Computed values

Experiment gives unstrained TiOCl (Pmmn) a volume of 17.06 Å³/atom (diffraction). rVV10 gives titanium(III) oxychloride [Pmmn] (under biaxial strain of +1.5% in the (001) plane) a mean atomic volume of 16.6 Å3/atom.

HSE06@PBE predicts that HfSi2O6 [C2] has a computed band gap of 6.75 eV.

rev-vdW-DF2 gives Zn<sub>3</sub>GeO<sub>4</sub> [R3m] a mean atomic volume of 12.6 Å3/atom.

rev-vdW-DF2 gives InB<sub>5</sub>N<sub>4</sub>P<sub>2</sub> [Cm] a unit cell dimension a of 14.21 angstrom, a lattice constant b of 2.849 angstrom, a c lattice constant of 8.429 angstrom, a crystal density of 3.241 g/cm³, a mean nearest-neighbor separation of 1.588 angstrom and a lattice parameter β (conventional cell) of 120.6 degrees.

LAK predicts that Mg2SnGeO6 [R3] has a directional harmonic mean hole mass ⟨1/m<sub>h</sub>*⟩⁻¹ of 1.924 m0.

GGA-PBEsol predicts that PtAg<sub>2</sub>H<sub>2</sub> [Immm] (+1.5% strain applied along the [010] axis) has a maximum first-shell bond length around platinum of 1.679 angstrom and a mean transverse strain ε<sub>trans</sub> of -0.572 %.

LDA (VWN) gives VTiSi<sub>2</sub> [Cmmm] a density of states within about 0.2 eV of the Fermi energy of 0.658 states/eV per atom.

GGA-PBEsol gives Sc<sub>2</sub>ZnPb [P4/mmm] (+3% strain applied along the [100] axis) (remark: without LO-TO splitting) a top zone-centre optical mode of 231 1/cm.

PET-OMat-S (machine-learned potential) gives NaAgO2 [C2/m] (+3% shear strain between [010] and [100]) a lowest zone-center optical phonon frequency (negative if imaginary) of 117.0 1/cm.

PET-MAD-S 1.6 (machine-learned potential) gives ordered Sn<sub>0.5</sub>Ge<sub>0.5</sub>O<sub>2</sub> [Cmmm] (under biaxial strain of +0.5% in the (001) plane) (remark: without LO-TO splitting) a top zone-centre optical mode of 793 1/cm.

As measured, SiO2 (P3121) has a band gap of 9.0 eV (quartz, approximate). HSE06@PBE gives alpha-quartz silicon dioxide [P3<sub>1</sub>21] a computed band gap of 7.67 eV.

PBE+D3(BJ) predicts that ordered MoS<sub>1.25</sub>Se<sub>0.75</sub> [Pm] has a mean atomic volume of 18.2 Å3/atom.

r2SCAN+D3(BJ) gives cubic strontium chloride a total energy with respect to the Pnnm structure of -62.04 meV atom⁻¹.

As measured, LiI (Fm-3m) at ambient pressure has an electronic permittivity of 3.8. As measured, LiI (NaCl type, Fm-3m) at ambient pressure has a refractive index of 1.955 (at 589 nm, 291 K). GGA-PBEsol gives lithium iodide [Fm-3m] (at 2 gigapascals) a mean electronic dielectric constant ε<sub>∞</sub> of 4.574, a long-wavelength index of refraction (isotropic average) of 2.139 and an optical birefringence (extraordinary minus ordinary) of 0.000.

PET-OMat-S (machine-learned potential) predicts that BeFeNi<sub>2</sub> [P4/mmm] (under biaxial strain of +2.25% in the (001) plane) has a mean atomic volume of 10.2 Å3/atom.

Experiment gives HfO2 (P21/c) a volume of 11.53 Å³/atom (diffraction). PET-OMAD-S (machine-learned potential) gives rutile hafnia a mean atomic volume of 12.4 Å3/atom.

GGA-PBEsol gives Mg<sub>3</sub>HgS<sub>2</sub>Se<sub>2</sub> [Cm] a computed lowest direct band-gap energy E<sub>dir</sub> of 1.238 eV.

SevenNet-0 (machine-learned potential) predicts that ordered NiGe<sub>0.5</sub>Si<sub>0.5</sub> [P2<sub>1</sub>/m] has an enthalpy of formation of -0.40 eV atom⁻¹.

In experiments on unstrained CdIn2Se4 (α, P-42m), the smallest direct gap is 1.65 eV (thermoreflectance). HSE06@PBE predicts that cadmium indium selenide [I-42m] (ε<sub>biax</sub> = +2.4% in the (001) plane, all other strains zero) has a computed lowest direct band-gap energy E<sub>dir</sub> of 1.464 eV.

LDA gives FeIrPtNi [P2/m] (at the lattice parameters of FeCoPtNi) a net magnetic moment μ of 0.73 μB/atom.

r2SCAN+rVV10 predicts that Ti<sub>2</sub>Te<sub>3</sub> [P-31c] (+1.6% strain applied along the [0001] axis) has a density of states within about 0.4 eV of the Fermi energy of 0.751 states/eV per atom.

PET-OMat-S (machine-learned potential) predicts that PtNi<sub>3</sub>CuAl<sub>3</sub> [P4mm] has a lowest zone-center optical phonon frequency (negative if imaginary) of 80.62 1/cm.

GGA-PBE predicts that Cu<sub>2</sub>InAlO<sub>4</sub> [P2/m] (under biaxial strain of -2.4% in the (001) plane) has a mean atomic volume of 11.8 Å3/atom.

When K2Te (Fm-3m) is measured, the density is 2.51 g/cm³ (fluorite, X-ray) and a = 8.168 Å (antifluorite). LDA predicts that K2Te [Fm-3m] has a crystal density of 2.750 g/cm³, a mean nearest-neighbor separation of 3.430 angstrom, a unit cell dimension a of 7.922 angstrom and an average distance from the Te site to its 8 nearest neighbors of 3.430 angstrom.

PBE+U predicts that In<sub>2</sub>CrNiO<sub>6</sub> [P2<sub>1</sub>/c] has a unit cell dimension a of 5.221 angstrom, a lattice constant b of 5.414 angstrom, a c lattice constant of 9.260 angstrom and a lattice parameter β (conventional cell) of 123.4 degrees.

GGA-PBE gives a sheet of MnNiP2S6 a computed band gap of 0.19 eV.

Measurements on MnTe (P63/mmc) find a formation enthalpy of -111.3 kJ/mol (powder, 298 K, calorimetry). GGA-PBE predicts that manganese(II) telluride [Cmcm] (remark: doubtful: it includes the strain energy of another functional's geometry) has an enthalpy of formation of -0.07 eV atom⁻¹.

PET-OMAD-S (machine-learned potential) predicts that NbSiC<sub>2</sub> [Pm] has a bulk modulus B<sub>0</sub> of 199 GPa.

HSE predicts that double perovskite strontium aluminum tantalate [Fm-3m] has a computed band gap of 5.08 eV.

PBE+D3(BJ) gives CdSn<sub>5</sub>O<sub>6</sub> [Pmm2] (under biaxial strain of -1.5% in the (001) plane) a mean atomic volume of 16.7 Å3/atom.

PBE+D3 predicts that Ca<sub>5</sub>ZnO<sub>6</sub> [P-6m2] (under biaxial strain of -1.5% in the (0001) plane) has a directional harmonic mean hole mass ⟨1/m<sub>h</sub>*⟩⁻¹ of 3.920 m0.

PBE+D3(BJ) predicts that TaPtS<sub>2</sub>Se<sub>2</sub> [C2/m] has a unit cell dimension a of 12.64 angstrom, a lattice constant b of 3.545 angstrom, a c lattice constant of 6.069 angstrom, a crystal density of 8.226 g/cm³, a mean nearest-neighbor separation of 2.473 angstrom and a lattice parameter β (conventional cell) of 117.4 degrees.